Computed values

At the vdW-DF-C09 level, a free-standing 2D crystal of ClCrO in #59 (2 ML) shows an EA of 5.03 eV.
At the PBE+D3(BJ) level, a sheet of Al3In2GaSe6 (remark: doubtful) shows an EA of 3.44 eV.
At the RPBE level, the (010) surface of GeNiPdSi in #26 (11.8 Å slab) shows a work function Φ of 3.97 eV.
According to GGA-PBE, the (001) surface of rocksalt CsI (15.3 Å slab) has a surface energy γ of 0.07 J/m².
At the DFT-LDA level, the (11-20) surface of NbSiC2 in R3m (4.8 Å film) shows a work function Φ of 4.64 eV.
At the GGA-PBE level, AgCuPdSn in #31 (remark: doubtful: it includes the strain energy of another functional's geometry) shows a formation enthalpy of -0.15 eV atom⁻¹.
At the HSE06@PBE level, I2Zn in #137 shows a calculated direct band gap of 3.352 eV. Measurements on I2Zn (I41/acd) find a band gap of 4.75 eV.
According to GGA-PBE, the (100) surface of CoIrNiSi6 in #107 (7.7 Å slab) (remark: doubtful: it includes the strain energy of another functional's geometry) has a surface energy γ of 1.44 J/m².
According to GGA-PBE, O7Sc2SiTi in #8 (remark: doubtful) has an electron band mass of 3.31 m_0.
At the r2SCAN meta-GGA level, δ-Al3Ni2 shows a V/N of 13.5 Å^3/atom.
According to GGA-PBEsol, the (110) surface of chalcopyrite CuInS2 in I-42d (9.9 Å film) (remark: doubtful: it includes the strain energy of another functional's geometry) has a surface energy γ of 0.58 J/m².
According to PBE+D3(BJ), a Sb-for-S substitution (Sb_S) in GaInSSe in #8 (1 in every 9 substituted) has a unit cell dimension a of 11.08 angstrom, a b-axis length of 3.916 angstrom, a unit cell dimension c of 4.598 angstrom, an average of the 3 shortest interatomic distances from the doping site of 2.812 angstrom and a change in cell volume per atom of 1.378 %.
According to PET-OMat-S (machine-learned potential), Ga in R-3m has a V/N of 22.9 Å^3/atom. Experiment gives Ga (Cmcm) a volume of 18.63 Å³/atom (220 K, diffraction).
At the r2SCAN meta-GGA level, a neutral Se vacancy (V_Se) in Na2O4Se in #70 (cell size N_atoms = 28) shows a total spin moment ms of the cell of 6 Bohr magnetons.
According to WC, the (110) surface of β1-NiZn (7.7 Å slab) has a mean density of states in a window of roughly ±0.2 eV centred on EF of 0.523 states/eV per atom.
According to PBE+D3(BJ), a free-standing 2D crystal of ordered GaTe0.25Se0.75 in #10 (2 ML) has an avg. NN distance rNN of 2.490 angstrom, a vertical height h between the lowest and highest atoms of 13.08 angstrom and an average spacing between adjacent layers of 8.246 angstrom.